First-principles data

CoMn (Pm-3m), +3.6% biaxial strain in the (110) plane, other dimensions held by GGA-PBEsol -> net magnetic moment μ 2.02 μ_B/atom
CoCu2In2 (P3m1), at 8 GPa by GGA-PBEsol (remark: doubtful) -> net magnetic moment μ 0.00 μ_B/atom
CaMn2P2 (P-3m1), +1.5% uniaxial strain along [0001], other dimensions held by HSE -> net magnetic moment μ 2.00 μ_B/atom
L12 CrNi3, +2% uniaxial strain along [001] by AM05 -> net magnetic moment μ 0.53 μ_B/atom
Co2FeGe (P4/mmm) by r²SCAN -> net magnetic moment μ 1.48 μ_B/atom [observed: Co2FeGe (full-Heusler, Fm-3m): saturation moment per atom = 1.385 μB]
1T-Se2V, +3% shear strain between [1-100] and [11-20] by HSE06+D3(BJ) (remark: doubtful: the cells may be in different spin or electronic states, so their differences needn't come from the stated change) -> net magnetic moment μ 0.38 μ_B/atom
Co2FePb (Fm-3m), on the lattice of FeCo2Ge by r2SCAN+rVV10 -> net magnetic moment μ 1.47 μ_B/atom
α-MnSe by GGA-PBEsol (remark: not the ground state) -> net magnetic moment μ 2.16 μ_B/atom
L12 NiPt3 (Pm-3m) by GGA-PBEsol (remark: doubtful) -> net magnetic moment μ 0.25 μ_B/atom
Li5Mn (Cmmm), on the lattice of MnPt5 by AM05 -> net magnetic moment μ 0.63 μ_B/atom
Co3Ni2Ru (P3m1) by HSE -> net magnetic moment μ 1.51 μ_B/atom
BCo3Sc (Pm-3m) by rSCAN -> net magnetic moment μ 0.22 μ_B/atom
CuMgY2 (P4mm), on the lattice of MgY2Ag by WC -> net magnetic moment μ 0.00 μ_B/atom
Fe3Ge2Sn (P6/mmm), -1.5% uniaxial strain along [11-20], other dimensions held by BEEF-vdW -> net magnetic moment μ 0.80 μ_B/atom
Br2GdH (P63/mmc), on the lattice of ErHBr2 by LDA (VWN) -> net magnetic moment μ 1.75 μ_B/atom
MoNbSeTe3 (P3m1), +1.5% biaxial strain in the (0001) plane by LDA -> net magnetic moment μ 0.00 μ_B/atom
Cd2Fe9Zn (Cmmm) by GGA-PBEsol (remark: doubtful) -> net magnetic moment μ 0.83 μ_B/atom
B2 MnRh, on the lattice of RhGa by GGA-PBEsol -> net magnetic moment μ 2.03 μ_B/atom
Mg5NiO6 (C2/m) by AK13 -> net magnetic moment μ 0.17 μ_B/atom
NiPSr (P-6m2), on the lattice of SrPtP by HSE (remark: doubtful) -> net magnetic moment μ 0.05 μ_B/atom
Fe2Re2ScTi (Imm2) by HSE (remark: doubtful) -> net magnetic moment μ 0.83 μ_B/atom
AlCoIrZr (F-43m), +1.2% biaxial strain in the (001) plane by PBEsol+SOC -> net magnetic moment μ 0.25 μ_B/atom
infinite-layer LaNiO2 by LDA (VWN) (remark: doubtful) -> net magnetic moment μ 0.00 μ_B/atom
antiperovskite CEr3In by GGA-PBEsol (remark: not the ground state) -> net magnetic moment μ 1.72 μ_B/atom
AgMn2GaTe4 (I-42m) by PBEsol+SOC (remark: not the ground state) -> net magnetic moment μ 1.24 μ_B/atom
Au2PtTi (P4/mmm) by r²SCAN (remark: doubtful: two programs disagree under PBEsol) -> net magnetic moment μ 0.40 μ_B/atom
Au5Cr (Cmmm) by GGA-PBEsol -> net magnetic moment μ 0.00 μ_B/atom
Co2SnZn (I4/mmm) by r²SCAN -> net magnetic moment μ 0.31 μ_B/atom
Fe5Mn (F-43m), at 5 GPa by HSE (remark: doubtful: the run may have ended in a false, metastable or unconverged electronic or spin state) -> net magnetic moment μ 2.97 μ_B/atom
D019 GeMn3, +1.6% biaxial strain in the (0001) plane by r2SCAN+rVV10 -> net magnetic moment μ 2.69 μ_B/atom [observed: unstrained GeMn3 (D0_22, I4/mmm): saturation moment per atom = 0.23 μB (298 K, composition Mn3.4Ge)]
Hg2V (I4/mmm) by WC -> net magnetic moment μ 0.00 μ_B/atom
CuAu-I-type MnNi by PBEsol+SOC -> net magnetic moment μ 0.00 μ_B/atom